Simulation summary

HSE06 gives monoclinic BiSbSe₃ (Cm, monoclinic) (remark: doubtful: the step to a band edge, which was taken from another method's bands, may not hold here) a calculated VBM–CBM gap of 0.64 eV. PBEsol predicts that monoclinic ordered MgSn₀.₅Ge₀.₅N₂ (Pc, monoclinic) (+2% uniaxial strain along [001]) has a calculated VBM–CBM gap of 1.74 eV. Experimentally, unstrained Na2MoO4 (Fd-3m) has an optical gap of 4.57 eV (absorption edge from [F(R)hv]^2 plot, UV-Vis diffuse reflectance). PBE0@PBE predicts that alpha-disodium molybdate (+0.75% biaxial strain in the (111) plane) has a calculated VBM–CBM gap of 6.89 eV. PBEsol predicts that ScTaPd6 (P4/mmm) (+3% uniaxial strain along [110], other dimensions held) has a calculated VBM–CBM gap of 0.00 eV. HSE06@PBE predicts that GaAl2PAs2 (P3m1) (+1.5% uniaxial strain along [0001], other dimensions held) has a calculated VBM–CBM gap of 1.92 eV. HSE06 gives SbVC2 (P63mc) a calculated VBM–CBM gap of 0.41 eV. HSE06@PBE predicts that orthorhombic CsCaI₂Br (Pmmm, orthorhombic) (-2% biaxial strain in the (001) plane) has a calculated VBM–CBM gap of 4.87 eV. PBE gives monoclinic RuCoNiGe₆ (C2, monoclinic) a calculated VBM–CBM gap of 0.00 eV. PBE gives TaW6Mo (P2/m) a calculated VBM–CBM gap of 0.00 eV. PBE predicts that monoclinic Na₆Sn₂S₇ (C2/c, monoclinic) (-2.25% biaxial strain in the (100) plane) (remark: doubtful: the k-points may have missed a band edge, or a crossing of bands) has a calculated VBM–CBM gap of 2.03 eV. PBE predicts that rhombohedral TiFe₃O₆ (R3, rhombohedral) (+1% biaxial strain in the (0001) plane) has a calculated VBM–CBM gap of 0.00 eV. HSE06@PBE predicts that NaSrIn3P4 (P-43m) has a calculated VBM–CBM gap of 0.85 eV. r2SCAN gives rhombohedral Cs₆OBr₄ (R3̄c, rhombohedral) (on the lattice of Rb6OBr4) a calculated VBM–CBM gap of 2.59 eV. GW (G0W0 from PBE) gives hexagonal ordered W₀.₅Mo₀.₅Te₂ (P6̄m2, hexagonal) a calculated VBM–CBM gap of 1.09 eV. As measured, unstrained CdMnTe2 (alloy, F-43m) has a band gap of 2.2 eV (293 K, optical absorption edge). HSE03 predicts that monoclinic CdMnTe₂ (Cm, monoclinic) (+1.5% uniaxial strain along [010]) has a calculated VBM–CBM gap of 2.04 eV. As measured, unstrained LiIO3 (P63) has a band gap of 4.37 eV (room-temperature experimental gap). PBE gives LiIO3 (P63) (-2% biaxial strain in the (0001) plane) a calculated VBM–CBM gap of 3.41 eV. In experiments on unstrained KSrCO3F (P-6m2), the optical gap is 6.36 eV (single crystal, UV transmission cut-off wavelength). HSE06@PBE gives hexagonal KSrCO₃F (P6̄m2, hexagonal) (-0.75% uniaxial strain along [0001]) a calculated VBM–CBM gap of 6.02 eV. In the lab, Si0.5Ge0.5 (alloy, amorphous) shows an optical gap of 1.43 eV (film, hydrogenated a-Si,Ge:H, about 50 at.% Ge, magnetron sputtered, Tauc plot). GW (G0W0 from PBEsol) predicts that wurtzite SiGe (P63mc) (+1% uniaxial strain along [1-100]) has a calculated VBM–CBM gap of 0.77 eV. LDA (VWN) gives trigonal Au₂Ge₂Se₅ (P3̄m1, trigonal) a calculated VBM–CBM gap of 0.00 eV. r2SCAN+rVV10 predicts that rhombohedral ordered Sn₀.₅Ge₂.₅N₄ (R3̄m, rhombohedral) (-2.4% biaxial strain in the (11-20) plane, other dimensions held) has a calculated VBM–CBM gap of 2.15 eV. Measurements on TiO2 (TiO2(B)) find a band gap of 3.0 eV (n-type). LDA predicts that cubic titania (TiO₂) (Fd3̄m, cubic) has a calculated VBM–CBM gap of 3.19 eV. HSE06 gives orthorhombic NaAuO (Cmme, orthorhombic) (on the lattice of InAuO) a calculated VBM–CBM gap of 2.60 eV. PBEsol predicts that rhombohedral ordered CaMg₀.₅Zn₁.₅O₃ (R3, rhombohedral) has a calculated VBM–CBM gap of 1.62 eV. HSE06 gives hexagonal AlB₅N₆ (P6̄2m, hexagonal) (+4.5% biaxial strain in the (0001) plane) a calculated VBM–CBM gap of 4.29 eV.